Simulation summary

Compound & Symmetry & Theory & Static dielectric constant κ & experiment \\
\hline
SrBi2O3(TeO3) & Cmc21 & r2SCAN & 21.0 & - \\
TlAuCl4 (thallium tetrachloroaurate) & P4/mcc, #124 & r2SCAN+rVV10 & 9.2 & - \\
LaBiSb2O8 & C2, #5 & r2SCAN & 17.9 & - \\
GaPO4 (gallium phosphate) & I-4, #82 & r2SCAN & 4.4 & GaPO4 (P3121): static permittivity = 6.6 (single crystal, along c, 293 K, dielectric measurement at 50 kHz) \\
ScBr3Cl2 & C2/m & r2SCAN+rVV10 & 14.7 & - \\
CuAlTe2 (copper aluminum ditelluride) & I-42d, #122 & r2SCAN+rVV10 & 10.1 & - \\
SrBr2 (strontium bromide) & Pmn2_1, #31 & r2SCAN & 7.2 & - \\
Rb2Cd2W3O12 & R3, #146 & r2SCAN & 6.8 & - \\
K2PdTe2 & Immm, #71 & r2SCAN+rVV10 & 9.4 & - \\
NaAlF4 (sodium tetrafluoroaluminate) & C2, #5 & r2SCAN & 5.3 & - \\
LiY2AgS4 & C2/m & r2SCAN & 24.7 & - \\
CaMgP2O7 (calcium magnesium pyrophosphate) & C2, #5 & r2SCAN & 8.1 & - \\
CsNaLi3Cl5 & Pm, #6 & PBEsol & 6.7 & - \\
CaBeB2O5 & C2, #5 & r2SCAN+rVV10 & 8.5 & - \\
LiBeF3 & Ama2 & r2SCAN+rVV10 & 3.2 & - \\
K2PbF6 (potassium hexafluoroplumbate) & P31c, #159 & r2SCAN & 6.3 & - \\
Li4HfTe4 & P2/m, #10 & r2SCAN & 22.9 & - \\
elpasolite Cs2NaLuBr6 & - & r2SCAN & 8.4 & - \\
α-NaFeO2-type potassium bismuth sulfide & - & r2SCAN & 47.2 & - \\
ordered K0.5Na0.5N3 & P4/mcc, #124 & PBEsol & 8.1 & - \\
SnP2O7 (tin(IV) pyrophosphate) & R-3, #148 & r2SCAN+rVV10 & 6.0 & - \\
NaSn4(PO4)3 & R3c, #161 & r2SCAN+rVV10 & 8.4 & - \\
delafossite copper indium oxide & - & r2SCAN & 8.2 & - \\
Ba2OTe & P4/nmm, #129 & r2SCAN & 15.9 & - \\